Calculated properties

According to AM05, LaAuZnAs2 (P3m1) has a DOS within ~0.2 eV of E_F of 0.034 states/eV per atom.
At the r2SCAN+rVV10 level, MnGe (P6/mmm) (on the lattice of MnSn) shows a DOS within ~0.2 eV of E_F of 0.738 states/eV per atom, a spin polarization P close to the Fermi level of -35.07 % and a highest spin magnetic moment among all atomic sites of 3.673 μB. Experiment gives unstrained MnGe (B20, P213) an ordered moment of 1.81 μB (for Mn, neutron powder diffraction).
At the DFT (LDA) level, V₂S (No. 129) shows a DOS within ~0.2 eV of E_F of 0.685 states/eV per atom.
At the DFT-PBEsol level, TiIr₂In (No. 139) (using the HfIr₂In cell parameters) shows a DOS within ~0.2 eV of E_F of 0.301 states/eV per atom, an avg. Fermi velocity v_F of 6.584 10⁵ m/s, a Drude plasma frequency for light polarized along c of 7.452 eV and an out-of-plane (c-axis) ρλ product of 6.152 10⁻¹⁶ Ω m².
According to SCAN, platinum diselenide (No. 58) has a DOS within ~0.2 eV of E_F of 0.464 states/eV per atom.
According to DFT-HSE06, ScTaB₂ (No. 38) has a DOS within ~0.2 eV of E_F of 0.274 states/eV per atom and an avg. Fermi velocity v_F of 6.532 10⁵ m/s.
According to DFT-PBEsol, Cd₄Co (No. 87) has a DOS within ~0.2 eV of E_F of 0.488 states/eV per atom.
According to DFT-HSE06, SrPtZnAl₂ (No. 107) has a DOS within ~0.2 eV of E_F of 0.449 states/eV per atom, a Hill shear modulus of 31.44 GPa, a Young's modulus E in the Hill approximation of 81.84 GPa, a stiffness matrix element C11 of 99.08 GPa, a stiffness matrix element C12 of 41.45 GPa and a stiffness matrix element C13 of 57.96 GPa.
At the optB88-vdW level, dicobalt boride (No. 140) (-0.8% biaxial strain parallel to (001)) shows a DOS within ~0.2 eV of E_F of 1.021 states/eV per atom, a spin polarization P close to the Fermi level of -50.51 % and a highest spin magnetic moment among all atomic sites of 0.944 μB. Experimentally, unstrained Co2B (tetragonal CuAl2-type, I4/mcm) has an ordered moment of 0.8 μB (for Co).
At the DFT-HSE06 level, TaAlAg₄ (No. 216) shows a DOS within ~0.2 eV of E_F of 0.933 states/eV per atom.
At the SCAN level, HfPt₇ (No. 225) shows a DOS within ~0.2 eV of E_F of 0.923 states/eV per atom.
According to mBEEF, L12 Mn3Ge (Pm-3m) has a DOS within ~0.2 eV of E_F of 0.860 states/eV per atom, an avg. Fermi velocity v_F of 1.573 10⁵ m/s, a spin polarization P close to the Fermi level of -77.99 % and a highest spin magnetic moment among all atomic sites of 2.373 μB. Experiment gives it an ordered moment of 0.87 μB (powder, for Mn, saturation magnetisation per Mn).
At the DFT-PBEsol level, NbRu2Ga (Fm-3m) (on the lattice of VRu2Ga) shows a DOS within ~0.2 eV of E_F of 0.082 states/eV per atom.
According to DFT-r2SCAN, CoNiZnSn (No. 216) has a DOS within ~0.2 eV of E_F of 0.261 states/eV per atom, an avg. Fermi velocity v_F of 8.238 10⁵ m/s, a spin polarization P close to the Fermi level of 10.39 % and a highest spin magnetic moment among all atomic sites of 1.326 μB.
According to HSE12s, CaMgZn (No. 107) (using the CaMgCu cell parameters) has a DOS within ~0.2 eV of E_F of 0.479 states/eV per atom and an avg. Fermi velocity v_F of 7.338 10⁵ m/s.
At the rev-vdW-DF2 level, Pt₆GaGe (No. 121) shows a DOS within ~0.2 eV of E_F of 0.542 states/eV per atom.
According to HSE03, WCu₃ (No. 221) has a DOS within ~0.2 eV of E_F of 0.617 states/eV per atom, a spin polarization P close to the Fermi level of -60.66 % and a highest spin magnetic moment among all atomic sites of 1.298 μB.
At the rVV10 level, HfSnSe₂Te₂ (No. 6) shows a DOS within ~0.2 eV of E_F of 0.306 states/eV per atom, a Hill shear modulus of 11.03 GPa, a Young's modulus E in the Hill approximation of 29.09 GPa and a Poisson's ratio (Voigt–Reuss–Hill average) of 0.318.
According to DFT (LDA), Cu₂Co₂PtNi (No. 123) (-1% biaxial strain parallel to (001)) has a DOS within ~0.2 eV of E_F of 1.205 states/eV per atom, a spin polarization P close to the Fermi level of -65.11 % and a highest spin magnetic moment among all atomic sites of 1.660 μB.
According to r2SCAN+SOC, hafnium digermanide (No. 63) (-4.5% biaxial strain parallel to (010)) has a DOS within ~0.2 eV of E_F of 0.283 states/eV per atom, an elastic strain energy of 62.30 meV per atom and a mean biaxial stress (tension positive) of -13.44 GPa.
At the HSEsol level, Hf₄InGeN₂ (No. 187) shows a DOS within ~0.2 eV of E_F of 0.301 states/eV per atom.
According to DFT-HSE06, Ir₂PdSi₂ (No. 127) (using the Co₂PdSi₂ cell parameters) has a DOS within ~0.2 eV of E_F of 0.218 states/eV per atom.
According to DFT (LDA), Y₂Cu₂Te (No. 187) has a DOS within ~0.2 eV of E_F of 0.620 states/eV per atom.
At the DFT-r2SCAN level, In₄BP₄Bi (No. 44) shows a DOS within ~0.2 eV of E_F of 0.112 states/eV per atom.
According to DFT-r2SCAN, AgTeF6 (Fm-3m) (+2.4% biaxial strain in the (111) plane) has a DOS within ~0.2 eV of E_F of 0.181 states/eV per atom, an elastic strain energy of 1.252 meV per atom and a mean biaxial stress (tension positive) of 0.430 GPa.
According to DFT-r2SCAN, ZnSc3Ru2 (P4/mmm) has a DOS within ~0.2 eV of E_F of 0.603 states/eV per atom, an orientationally averaged unscreened plasma frequency of 5.776 eV, an in-plane Drude plasma frequency of 5.703 eV, a Drude plasma frequency for light polarized along c of 5.920 eV, a directionally averaged resistivity–mean free path product of 9.081 10⁻¹⁶ Ω m² and a ρλ perpendicular to the c-axis of 8.850 10⁻¹⁶ Ω m².
At the DFT-r2SCAN level, Hf₂CrN₃ (No. 71) (+1.5% biaxial strain parallel to (001)) shows a DOS within ~0.2 eV of E_F of 0.246 states/eV per atom, a spin polarization P close to the Fermi level of -10.27 %, a highest spin magnetic moment among all atomic sites of 2.739 μB, an elastic strain energy of 7.444 meV per atom and a mean biaxial stress (tension positive) of 7.097 GPa.
At the r2SCAN+SOC level, CoMn (No. 221) shows a DOS within ~0.2 eV of E_F of 0.756 states/eV per atom, a highest spin magnetic moment among all atomic sites of 3.095 μB and a largest single-atom μ_orb (magnitude) of 0.022 μB.
According to DFT-PBEsol, VFeCoGa (F-43m) (-1.6% biaxial strain in the (001) plane) has a DOS within ~0.2 eV of E_F of 0.817 states/eV per atom, an avg. Fermi velocity v_F of 1.463 10⁵ m/s, a spin polarization P close to the Fermi level of 71.65 %, a highest spin magnetic moment among all atomic sites of 0.529 μB, an elastic strain energy of 2.248 meV per atom and a mean biaxial stress (tension positive) of -1.941 GPa.
According to DFT-r2SCAN, ZrCu₂Zn (No. 225) has a DOS within ~0.2 eV of E_F of 0.324 states/eV per atom and an avg. Fermi velocity v_F of 5.898 10⁵ m/s.
According to DFT-PBEsol, BaCaSnBi (No. 47) has a DOS within ~0.2 eV of E_F of 0.492 states/eV per atom and an avg. Fermi velocity v_F of 7.620 10⁵ m/s.
At the DFT (LDA) level, C15 NbCr₂ (No. 227) (+1% biaxial strain parallel to (001)) shows a DOS within ~0.2 eV of E_F of 1.194 states/eV per atom.